Calculated properties

DFT (PBEsol) predicts that TiHf2Nb3C3 (R3) (on the lattice of TiTa2Nb3C3) has an electronic DOS in a window of about ±0.2 eV centered on the Fermi energy of 0.861 states/eV per atom.

HSE06 hybrid DFT gives tetragonal Eu1 I1 O4 P2 (P4/mmm) an electronic DOS in a window of about ±0.2 eV centered on the Fermi energy of 0.224 states/eV per atom, a spin polarization near the Fermi level of 36.54 % and a highest spin magnetic moment among all atomic sites of 5.984 Bohr magnetons.

HSE06 hybrid DFT gives Zr<sub>2</sub>AlC (R-3m) an electronic DOS in a window of about ±0.2 eV centered on the Fermi energy of 0.258 states/eV per atom and a mean Fermi speed of 6.457 10⁵ m/s.

rMS-RPBEl gives SrAg<sub>2</sub>Y (Fm-3m) (on the lattice of SrMg2Y) an electronic DOS in a window of about ±0.2 eV centered on the Fermi energy of 0.932 states/eV per atom and a mean Fermi speed of 4.849 10⁵ m/s.

DFT (PBEsol) gives rock-salt zirconium mononitride (Fm-3m) an electronic DOS in a window of about ±0.2 eV centered on the Fermi energy of 0.325 states/eV per atom, a mean Fermi speed of 10.39 10⁵ m/s, an unscreened plasma energy averaged over polarisation directions of 8.922 eV and a direction-averaged ρλ of 6.580 10⁻¹⁶ Ω m². Experiment gives ZrN (Fm-3m) a plasma energy of 8.07 eV (at room temperature, by spectroscopic ellipsometry, on an epitaxial film).

HSE06 hybrid DFT gives Nb2VRh (Ama2) an electronic DOS in a window of about ±0.2 eV centered on the Fermi energy of 0.401 states/eV per atom.

HSE06 hybrid DFT predicts that Al<sub>2</sub>In<sub>2</sub>N<sub>2</sub>PAs (Pmm2) (-1% biaxial strain in the (100) plane) has an electronic DOS in a window of about ±0.2 eV centered on the Fermi energy of 0.095 states/eV per atom, a ΔE vs. the undeformed cell of 2.134 meV atom⁻¹ and an average in-plane stress (tensile positive) of -1.890 GPa.

TPSS predicts that Hf<sub>4</sub>RhGa (P4/mmm) has an electronic DOS in a window of about ±0.2 eV centered on the Fermi energy of 0.568 states/eV per atom.

vdW-DF3-opt2 gives ordered Hf<sub>0.5</sub>Ti<sub>0.5</sub>SeTe (P3m1) an electronic DOS in a window of about ±0.2 eV centered on the Fermi energy of 0.332 states/eV per atom.

TM predicts that MgZrAuAg (F-43m) has an electronic DOS in a window of about ±0.2 eV centered on the Fermi energy of 0.447 states/eV per atom and a mean Fermi speed of 4.886 10⁵ m/s.

DFT (PBEsol) gives CuAgHgSnSe<sub>2</sub>Te<sub>2</sub> (C2) (+1.6% biaxial strain in the (010) plane, other dimensions held) an electronic DOS in a window of about ±0.2 eV centered on the Fermi energy of 0.114 states/eV per atom, a ΔE vs. the undeformed cell of 4.872 meV atom⁻¹ and an average in-plane stress (tensile positive) of 1.647 GPa.

OFR2 predicts that Ga2NP (P3m1) (+2.4% biaxial strain in the (10-10) plane) (remark: doubtful: the average over energy may be far from the value at the Fermi level itself, and can even change the other way) has an electronic DOS in a window of about ±0.2 eV centered on the Fermi energy of 0.080 states/eV per atom.

DFT (PBEsol) predicts that TiTaNbAl<sub>5</sub> (P4/mmm) has an electronic DOS in a window of about ±0.2 eV centered on the Fermi energy of 0.348 states/eV per atom, an isotropic shear modulus μ (Hill approximation) of 77.55 GPa, a Young's modulus (Voigt–Reuss–Hill average) of 194.5 GPa, a second-order elastic constant C<sub>11</sub> of 195.9 GPa, a second-order elastic constant C<sub>12</sub> of 139.9 GPa and a second-order elastic constant C<sub>13</sub> of 71.16 GPa.

MS1 predicts that CdMg2Cu2 (I4/mmm) (remark: doubtful) has an electronic DOS in a window of about ±0.2 eV centered on the Fermi energy of 0.314 states/eV per atom.

HSE06 hybrid DFT predicts that RhCo<sub>4</sub> (R-3m) has an electronic DOS in a window of about ±0.2 eV centered on the Fermi energy of 0.393 states/eV per atom, a spin polarization near the Fermi level of -39.00 % and a highest spin magnetic moment among all atomic sites of 2.174 Bohr magnetons.

HSE06 hybrid DFT gives CoCuPd<sub>8</sub> (Cmmm) an electronic DOS in a window of about ±0.2 eV centered on the Fermi energy of 0.507 states/eV per atom, a spin polarization near the Fermi level of -62.15 % and a highest spin magnetic moment among all atomic sites of 2.555 Bohr magnetons.